NaNO2 (Imm2) by HSE06 => theoretical minimum direct energy gap 4.59 eV [experiment: optical gap 3.14 eV (293.15 K, optical absorption edge)]
Zn2Sc2O5 (R3m) by r²SCAN => κ_lat along the a axis at room temperature from the phonon Boltzmann equation in r2SCAN 11.79 W/m·K, κ_lat,b (300 K, BTE, r2SCAN) 11.79 W/m·K, c-axis phonon thermal conductivity κph at room temperature (Boltzmann transport equation, r²SCAN meta-GGA) 8.13 W/m·K, cutoff MFP giving half of the total lattice thermal conductivity at room temperature by the BTE with the r2SCAN meta-GGA 32.6 nm, average lattice thermal conductivity κL at room temperature without isotope scattering (Boltzmann transport equation, r2SCAN) 10.75 W/m·K, four-phonon scattering fraction for heat-carrying modes at room temperature from the Boltzmann transport equation with r2SCAN 8.8 %
La4ZnTe3 (Pm-3m) by r2SCAN+rVV10 => D_calc 6.29 g/cm^3, decomposition energy (negative if stable) 34 meV/atom, E_coh per atom 4.69 eV/atom, N(EF) 0.59 per eV per atom
Sr3Ge2P4 (P2_1/c) by r2SCAN+rVV10 => phonon thermal conductivity κph in the direction where it is highest, from the Boltzmann equation with r2SCAN at room temperature 5.20 W/m·K